DFT results

Compound & Symmetry & Case & measured & Theory & Remark & Result \\
\hline
In3AlAs4 & P-43m & - & - & HSE06, on the structure from r²SCAN+rVV10 & - & ε$_{∞}$ (HSE06) 10.39 \\
NbCuSi & Pnma & spin-orbit: if heavy & - & r²SCAN & - & Allen–Dynes logarithmic average frequency 22.1 meV; λ⟨ω²⟩ (r2SCAN, with any SOC correction) 57 meV² \\
MoAlSi & #153 & - & - & r²SCAN & - & total magnetic moment per atom 0.0 μB per atom \\
MgZnS2 & Pna21 & - & - & r²SCANh & - & computed band-gap energy 4.1 eV \\
NbI$_{2}$Cl$_{2}$ & #71 & - & - & r²SCAN+rVV10 & - & density 4.60 g/cm^3; energy above the convex hull of competing phases -18 meV/atom; atomisation energy per atom 3.55 eV atom⁻¹ \\
Pd$_{3}$Sn$_{2}$Sb & #63 & - & - & r²SCAN & - & density 9.26 g/cm^3; energy above the convex hull of competing phases 4 meV/atom; atomisation energy per atom 4.02 eV atom⁻¹; N(E$_{F}$) 0.46 per eV per atom \\
manganese monoselenide & #186 & - & - & Boltzmann equation in r²SCAN & - & relative coherence contribution to the lattice thermal conductivity at 300 K (r2SCAN) 0.67 %; mean relative phonon linewidth at 300 K (r2SCAN) 1.6 % \\
16H polytype of cadmium diiodide & #186 & - & CdI2 (phase not stated): band gap = 3.5 eV & HSE06 & - & computed band-gap energy 3.2 eV \\
LaRu$_{2}$Ge$_{2}$ & #139 & wavelength: 633, thickness: 10 & - & r²SCAN+rVV10 & - & CIELAB yellow-blue coordinate b* 4; CIELAB chroma C*$_{ab}$ 6; solar absorption efficiency of a flat surface 51 %; daylight transmittance at a film thickness of 10 nm 28 %; photon-energy span of the hyperbolic band 0.00 eV; polarization-dependent reflectance difference (633 nm) 2 points \\
Nb$_{2}$VB$_{6}$ & #191 & (11$\bar{2}$6) surface plane & - & r²SCAN & - & work function 4.4 eV \\
Bi7Ta3O18 & C2/m & - & - & r²SCAN & - & computed smallest direct band-gap energy E$_{g}$,dir 2.89 eV \\
Sr3W2O9 & C2/c & (111) surface & - & r²SCAN & - & surface formation energy 0.7 J/m2 \\
LiAg$_{3}$O$_{4}$ & #2 & (111) surface plane & - & r²SCAN & - & work function 6.1 eV \\
FeZrSbO6 & P21/c & - & - & r²SCAN & - & enthalpy of formation -2.3 eV atom⁻¹ \\
ordered MgGe$_{0.5}$Si$_{0.5}$P$_{2}$ & #82 & - & - & HSE06 & - & computed band-gap energy 2.1 eV \\
scheelite-type lithium samarium double molybdate & #82 & - & - & r²SCAN & - & density 5.23 g/cm^3; energy above the convex hull of competing phases 6 meV/atom \\
ordered Sn$_{0.5}$Ge$_{0.5}$O$_{2}$ & #65 & (010) surface plane & - & r²SCAN & - & valence band maximum below the vacuum level 7.6 eV \\
TaMn$_{2}$B$_{4}$ & #71 & pH: 7 & - & a Pourbaix diagram (r²SCAN, with tabulated energies of ions and oxides) & - & ΔG$_{pbx}$ (pH 7, 1.23 V) 6.03 eV atom⁻¹; fraction of atoms, not counting oxygen and hydrogen, that pass into solution or the gas phase at pH 7 and a potential of 1.23 V 57 %; Pilling–Bedworth ratio for the O-containing solids formed at pH 7 and 1.23 V 1.6 \\
Bi$_{2}$Cu(SeO$_{3}$)$_{4}$ & #14 & - & - & r²SCAN & - & density 5.56 g/cm^3; energy above the convex hull of competing phases -3 meV/atom; atomisation energy per atom 3.76 eV atom⁻¹ \\
La$_{4}$PdCu$_{3}$ & #25 & - & - & r²SCAN & - & incompressibility 53 GPa \\
cubic Laves phase LuCo$_{2}$ & #227 & - & - & r²SCAN+DMFT at 600 K with a fixed double counting & with mostly assumed scattering & paramagnetic-state electron thermal conductivity at 600 K from dynamical mean-field theory 19.8 W/m-K \\
LaIrCu & #74 & - & - & Eliashberg theory (on r²SCAN's linear response, with PBEsol's spin-orbit correction) & - & λ⟨ω²⟩ (r2SCAN, with any SOC correction) 56 meV²; r2SCAN logarithmically averaged phonon energy ħω_log, with the spin-orbit coupling correction if any 9.3 meV \\
InGeSe & #166 & - & - & AMSET without the carriers' screening of phonons (r²SCAN's bands fitted to HSE06's, with spin-orbit coupling) & - & AMSET-calculated mobility at 600 K for an electron concentration of 10¹⁹ cm⁻³ 410 cm²/Vs \\
orthorhombic scandium tungstate & - & - & - & r²SCAN with independent particles and HSE06's gap & - & Abbe value 33.7; polarization-dependent absorption edge shift 0.04 eV; electronic contribution to the relative permittivity at the independent-particle level 3.17; photovoltaic efficiency limit for an absorber thickness of 500 nm 0.0 %; linear absorption coefficient at a wavelength of 589 nm 0.00 per μm \\
Nb$_{3}$Al$_{2}$C & #213 & (310) surface plane & - & r²SCAN & - & surface formation energy 2.6 J/m2 \\
YTaRu2 & Fm-3m & - & - & Eliashberg theory (on r²SCAN's linear response, with PBEsol's spin-orbit correction) & - & Sommerfeld coefficient γ (r2SCAN, SOC-corrected where applicable) 1.43 mJ/(mol K²); anisotropic Eliashberg Tc with the r2SCAN functional (incl. SOC correction, if any) 0.0 K; electron-phonon coupling strength from r²SCAN with any correction for spin-orbit interaction 0.10; T$_{c}$ from the isotropic Eliashberg equations using r2SCAN with any SOC correction applied 0.0 K; λ⟨ω²⟩ 34.4 meV²; r2SCAN logarithmically averaged phonon energy ħω_log, with the spin-orbit coupling correction if any 16.5 meV \\
ordered Mg$_{0.75}$Hg$_{0.25}$S & #31 & temperature: 300 & - & HSE06 & - & component of the lattice thermal conductivity tensor along c at 300 K (DFT-HSE06, BTE) 4.98 W/m-K \\
MgSc2Te4 & C2/m & - & - & r²SCAN+rVV10 & - & enthalpy of formation -1.3 eV atom⁻¹ \\
Cu$_{3}$GeSe$_{4}$ & #121 & (001) surface plane & - & r²SCAN+rVV10 & - & surface formation energy 0.7 J/m2 \\
potassium hexafluorotitanate(IV) & #164 & (20$\bar{2}$1) surface plane & - & r²SCAN+U+rVV10 & - & surface formation energy 0.3 J/m2 \\
HgP2 & P-3m1 & - & - & r²SCAN+D4 & - & density 6.29 g/cm^3; energy above the convex hull of competing phases 41 meV/atom \\
Bi3AsTe6 & R3m & (0001) surface & - & r²SCAN+D4 & - & surface formation energy 0.1 J/m2 \\